Computed values

Ni₃IrGe₂Si₂ (Pm, no. 6) was studied in PET-OMat-S (machine-learned potential), where its volume per atom equals 13.6 A^3/atom.
Within PW91, BiTl₂K (Fm3̄m, no. 225) is found to have a volume per atom of 34.0 A^3/atom.
AlIn₃P₂As₂ (Cm, no. 8) was studied in CHGNet 0.3.0 (machine-learned potential), where its volume per atom equals 26.1 A^3/atom.
Within optB88-vdW, Zr₂PbSrO₆ (P4/mmm, no. 123) is found to have a volume per atom of 14.6 A^3/atom.
Ni₄B₃ (C2/c, no. 15) (+1% biaxial strain in the (100) plane) was studied in CHGNet 0.3.0 (machine-learned potential), where its volume per atom equals 8.6 A^3/atom. In experiments on unstrained Ni4B3 (C2/c), the volume is 8.52 Å³/atom (diffraction).
Within MACE-MPA-0 (machine-learned potential), SrCaZrMnO6 (Pmmm) is found to have a volume per atom of 12.9 A^3/atom.
Within MACE-MPA-0 (machine-learned potential), NbMoN2 (Imm2) (+3% biaxial strain in the (001) plane) is found to have a volume per atom of 10.8 A^3/atom.
Within PET-MAD-S 1.6 (machine-learned potential), SnSiGe₈C₂ (Cm, no. 8) (-1.6% biaxial strain in the (010) plane) is found to have a volume per atom of 19.0 A^3/atom.
Within PET-OMat-S (machine-learned potential), GdFe2Ge2 (I4/mmm) is found to have a volume per atom of 16.5 A^3/atom.
EuGeN₂ (P3m1, no. 156) (+2.4% uniaxial strain along [1-100]) was studied in MACE-MPA-0 (machine-learned potential) (remark: doubtful: it relaxed to a cell whose proportions differ from the given one's by over 8%), where its volume per atom equals 16.1 A^3/atom.
PbNa₂GeS₄ (C2/m, no. 12) was studied in PBE, where its volume per atom equals 22.4 A^3/atom.
In₆PAs₄Sb (Pm, no. 6) (-2% biaxial strain in the (001) plane) was studied in PBE, where its volume per atom equals 29.3 A^3/atom.
Within PBE, Pb3SiO8 (Cmmm) is found to have a volume per atom of 12.8 A^3/atom.
Within PBE+D3(BJ), ZrTiSn2Te8 (P2/m) is found to have a volume per atom of 29.3 A^3/atom.
CuPt-ordered In2AsSb (R3m) was studied in PET-OMAD-S (machine-learned potential), where its volume per atom equals 31.4 A^3/atom.
Sr2HfSnO6 (Fm-3m) was studied in PBE, where its volume per atom equals 14.0 A^3/atom.